1. Fe2RbS3 in Cmcm, #63: PBE atomic volume 24.1 Å³ per atom; vs experimental value: volume = 23.52 Å³/atom (diffraction)
2. AgCoCl3 in R-3c: r2SCAN atomic volume 20.3 Å³ per atom
3. MnBaO2 in P2_1/c, #14: r²SCAN+U theoretical density 5.46 g/cm³
4. CsAgFe2Te4 in P2: r²SCAN linear response, mean field mean-field T_N from linear-response exchange constants 1424 K
5. VKBr3 in Pnma, #62: r2SCAN atomic volume 29.6 Å³ per atom
6. CaSrN in R3m, #160: r²SCAN+rVV10 ΔHf -0.81 eV per atom
7. SnFe3Sr4O12 in R-3, #148: r²SCAN+U largest atomic magnetic moment 3.47 μ_B, μ0M 0.59 T, absolute value of the spin polarization at EF 100 %, energy advantage of parallel spin alignment over the best alternative arrangement 48 meV per magnetic atom
8. CsSbTeO6 in Imma, #74: r2SCAN bulk elastic modulus 131 GPa
9. L21 InTiCu2: r2SCAN magnetic moment per atom 0.00 Bohr magnetons per atom
10. CrMn2O4 in C2/c, #15: r²SCAN+U (remark: the magnetic order is undecided) largest atomic magnetic moment 4.00 μ_B, μ0M 0.30 T, energy advantage of parallel spin alignment over the best alternative arrangement -22 meV per magnetic atom; vs experimental value: CrMn2O4 (spinel): saturation moment per atom = 0.154 μB
11. Eu2Pb3Te5 in I4/mmm, #139: r²SCAN+rVV10 (remark: the magnetic order is undecided) magnetic moment per atom 1.40 Bohr magnetons per atom
12. SnLiNaTe2 in P4/nmm, #129: r²SCAN+rVV10 magnetic moment per atom 0.00 Bohr magnetons per atom
13. Cs2BaPa2O7 in I4/mmm: r2SCAN atomic volume 19.6 Å³ per atom
14. VCrCl4 in C2/c, #15: r²SCAN+U+rVV10 maximum altermagnetic splitting ΔE_max 0.15 eV, avg. altermagnetic splitting ΔE_avg 0.025 eV, energy of the lowest non-altermagnetic order relative to the lowest altermagnetic order 5.4 meV per magnetic atom
15. KGe3AsS5 in P1, #1: r²SCAN+rVV10 atomic volume 24.2 Å³ per atom
16. MoGdLaO6 in C222, #21: r2SCAN atomic volume 14.2 Å³ per atom
17. Pd2PbO6 in P-31m, #162: r²SCAN+rVV10 atomic volume 12.5 Å³ per atom
18. SnCa4NaSi2 in I4/mcm, #140: r2SCAN largest atomic magnetic moment 0.05 μ_B, μ0M 0.02 T, absolute value of the spin polarization at EF 42 %, energy advantage of parallel spin alignment over the best alternative arrangement 2 meV per magnetic atom
19. europium(II) sulfate in I4_1/a, #88, gap: HSE06, wavelength: 589, thickness: 500: r2SCAN computed Kane energy at the minimum direct band gap 0.00 eV
20. RhFeBa2O6 in R-3m, #166: r2SCAN theoretical density 6.58 g/cm³, energy above the convex hull of competing phases 0 meV per atom, E_coh 5.19 eV per atom, D(EF) 0.33 per eV per atom
21. Ta3CN in P3m1, #156: r2SCAN atomic volume 12.6 Å³ per atom
22. Se8IBr in P1, #1: rev-vdW-DF2 theoretical density 5.08 g/cm³, energy above the convex hull of competing phases 15 meV per atom
23. KWSbO6 in C2: r2SCAN theoretical density 5.90 g/cm³, E_coh 5.17 eV per atom; vs experimental value: KWSbO6 (pyrochlore-related, Fd-3m): density = 5.4886 g/cm³ (powder, calculated from X-ray cell)
24. BaAl2As2O7 in Cm: r2SCAN shear modulus G 22 GPa, Young's modulus E 57 GPa
25. Zn4SrBaP4 in P4/mmm, #123: PBE0 computed Eg 1.24 eV
26. Zn2Ca3P2H4 in I4/mmm, #139: PBE theoretical density 3.12 g/cm³, energy above the convex hull of competing phases 20 meV per atom, E_coh 2.80 eV per atom
27. BeTi2P in Pmn2_1, #31: r2SCAN ΔHf -0.93 eV per atom
28. Mn2RhGe in F-43m: r2SCAN atomic volume 14.0 Å³ per atom
29. Si3ON3F in Pm, #6: r2SCAN theoretical density 2.43 g/cm³, E_coh 5.93 eV per atom
30. AuRb3Ge4 in Pmmn, #59: PBE atomic volume 34.6 Å³ per atom; vs experimental value: volume = 32.68 Å³/atom (diffraction)
31. RuFeMg2O6 in R3, #146: r²SCAN+U atomic volume 10.2 Å³ per atom
32. Ag2LiF4 in C2/c, #15: r2SCAN (remark: the magnetic order is undecided) magnetic moment per atom 0.00 Bohr magnetons per atom